DFT results

## Ga6ZnCa2 in C2/m, no. 12
r2SCAN results
mean Bader basin volume (Ca): 14.4 Å³
mean Bader basin volume (Zn): 18.2 Å³
mean Bader basin volume (Ga): 21.6 Å³

## Ga3Cs2 in I4/mmm, no. 139
r2SCAN results
energy above hull: 1 meV/atom
cohesive energy: 2.20 eV/atom
density: 4.92 g/cm³

## GaZn6AuBa2 in C2/m, no. 12
r2SCAN results
states at the Fermi level: 0.40 per eV per atom

## Cs2KNaH4 in P2/m
r2SCAN results
volume: 24.7 Å³ per atom

## PtIrLa in Imma, no. 74
r2SCAN results
wavelength (dip in reflectance): 400 nm
reflectance (dip in reflectance): 50 %

## GaLaSrO4 in Cmcm, no. 63
r2SCAN shifted to the HSE06 gap results
refractive index at 589 nm (along a): 2.00
refractive index at 589 nm (along b): 2.05
refractive index at 589 nm (along c): 2.00
experiment: GaLaSrO4 (alloy, I4/mmm): refractive index 2.0189 (in the basal plane, ellipsometry at 488 nm), refractive index 2.053 (along c, ellipsometry at 488 nm)

## La5Pd2Au5 in C2/m
r2SCAN results
width of hyperbolic range: 0.00 eV
mean interband ε2 from 800 to 2500 nm: 38

## NpIn3Y2Te6 in C2/m, no. 12
r2SCAN+rVV10 results
net moment: 0.00 μB per atom

## ordered RbZnAs0.5P0.5 in P-6m2, no. 187
r2SCAN+rVV10 results
mean electron mass: 0.15 electron masses

## Nb4Zr in C2/m, no. 12
r2SCAN results
volume: 18.9 Å³ per atom

## UAcCeS6 in P-31c, no. 163
r2SCAN+rVV10 results
site moments (U): 1.17 μB
site moments (S): -0.04 μB

## In3Hf4 in P6/mmm, no. 191
r2SCAN results
energy of formation: -0.22 eV per atom

## RuFe2V in F-43m, no. 216
r2SCAN results
shear modulus: 98.4 GPa
Young's modulus: 253 GPa
Poisson ratio: 0.29
density: 8.65 g/cm³
hydrostatic bulk modulus: 197 GPa
universal anisotropy index: 0.09

## PaCaNaS4 in Imma, no. 74
r2SCAN+rVV10 results
electron density of states mass: 10 m_e
effective density of conduction states at 300 K: 8.1e+20 per cm³
distance to the next conduction band: 0.02 eV
hole mass: 1.6 m_e
hole density of states mass: 1.7 m_e
effective density of valence states at 300 K: 5.7e+19 per cm³

## Al4CuPt in P4/mmm, no. 123
r2SCAN results
absorption of a small sphere in water (400 to 700 nm): 28 μm²/μm³
absorption of a small sphere in water (700 to 1350 nm): 1.7 μm²/μm³

## Au3Pt2Ba3 in Cmcm, no. 63
r2SCAN results
volume: 28.9 Å³ per atom

## Ru3Ta in Pm-3m, no. 221
r2SCAN results
interband ε2 (3 eV): 30
interband ε2 (5 eV): 15

## AuTa5S in F-43m, no. 216
r2SCAN results
states at the Fermi level: 0.50 per eV per atom

## Al2Ga2Hf3 in Immm, no. 71
r2SCAN results
volume: 17.9 Å³ per atom

## Na3Ni2ScO6 in C2/m
r2SCAN+U results
quadrupole coupling size (Sc): 28.1 MHz
highest NQR line (Sc): 5.57 MHz

## Pr3Sn in Pm-3m
r2SCAN results
mean Bader basin volume (Pr): 27.7 Å³
mean Bader basin volume (Sn): 41.3 Å³

## NiLa2Ge2 in C2/m, no. 12
r2SCAN results
volume: 23.4 Å³ per atom

## Cs2TcI5Br in I4mm
HSE06 results
theoretical band gap: 1.85 eV

## HfPt2Si in Cmcm, no. 63
r2SCAN results
volume: 15.9 Å³ per atom